DFT results

## ordered Cs₀.₅K₀.₅LiSe in P4mm
DFT-PBEsol results
conduction-band effective mass: 0.27 m_e

## KHCl2 in I4/mcm
r2SCAN+D3(BJ) results
remark: doubtful
hole effective mass (harmonic mean over directions): 1.357 m_e

## Hf3SnO8 in P-43m
DD-r2SCANH results
calculated smallest valence-to-conduction band gap at the same k-point: 6.673 eV

## zirconium silver silicide (Zr₂AgSi) in P4/mmm
DFT-PBEsol results
DOS within ~0.2 eV of EF: 0.732 states/eV per atom
average Fermi velocity: 3.948 10⁵ m/s
elastic tensor component C11: 173.1 GPa
elastic tensor component C12: 96.58 GPa
elastic tensor component C13: 94.26 GPa
elastic tensor component C33: 201.6 GPa

## GeO2 in Pna21, +1% uniaxial strain along [100], other dimensions held
DFT-r2SCAN results
lowest q = 0 optical phonon frequency ν_opt (minus sign if imaginary): 88.53 cm-1
orientationally averaged electronic relative permittivity εr,∞: 2.672
long-wavelength refractive index n∞ averaged over polarisation directions: 1.635
expt.: unstrained GeO2 (P42/mnm): electronic permittivity = 4.1 (in the basal plane); unstrained GeO2 (amorphous): refractive index = 1.6 (glass)

## scandium gallium nitride (Sc₂GaN₃) in I4/mmm, pressure: 6 GPa
DFT-HSE06 results
lattice parameter a: 3.111 Å
unit cell dimension c: 13.05 Å
theoretical density: 5.300 g cm⁻³
average nearest-neighbour interatomic distance: 2.129 Å
shortest center-to-vertex distance in the N coordination polyhedron: 2.127 Å
longest N–X distance (X = first-shell neighbor): 2.270 Å

## tetragonal silver indium disulfide, (001) in-plane biaxial strain of -4.5%
PBEsol on HSE06 bands with spin–orbit coupling results
isotropic average of the electron mobility at T = 300 K: 540.4 cm²/Vs
directionally averaged electron mobility in the plane of the applied strain at T = 300 K: 538.2 cm²/Vs
μe at 300 K (⊥ strained plane): 544.8 cm²/Vs
directionally averaged hole mobility at 300 K: 31.18 cm²/Vs
average hole drift mobility in the plane of strain at 300 K: 31.56 cm²/Vs
out-of-plane hole mobility at 300 K (normal to the strain plane): 30.44 cm²/Vs
expt.: AgInS2 (chalcopyrite, I-42d): electron mobility = 150 cm²/(V s) (4e+15 carriers per cm³, 298 K, n-type, annealed under minimum S or Se pressure)

## scandium titanium selenide (Sc₂TiSe₄) in Cmmm
HISS results
magnetic moment: 0.2 μB per atom

## PbSn₄SeTe₄ in I4mm, (100) in-plane biaxial strain of +1%
r2SCANh results
calculated energy gap: 0.5 eV

## C40 vanadium disilicide, +2.4% strain applied along the [112̄0] axis
DFT-PBEsol results
lowest q = 0 optical phonon frequency ν_opt (minus sign if imaginary): 155.0 cm-1

## Mg2Cd3S2Te3 in Imm2
HLE17 results
calculated energy gap: 1.6 eV

## Zr₇Au intermetallic in P4/mmm, keeping the Nb₇Au lattice
DFT (LDA) results
DOS within ~0.2 eV of EF: 0.907 states/eV per atom

## ordered CaCd₀.₅Zn₀.₅Se₂ in Amm2
r2SCAN+D4 results
volume per atom: 30 Å^3/atom

## PtCu₂ intermetallic in C2/m
DFT-r2SCAN results
DOS within ~0.2 eV of EF: 0.445 states/eV per atom

## Rh₂In₃ intermetallic in P3̄m1, -2.4% strain applied along the [0001] axis
DFT (LDA) results
DOS within ~0.2 eV of EF: 0.639 states/eV per atom
strain energy per atom: 7.867 meV per atom
applied uniaxial stress (σ > 0 for tension): -5.884 GPa

## magnesium boride (Mg₂B₃) in C2/m
DFT-r2SCAN results
volume per atom: 13 Å^3/atom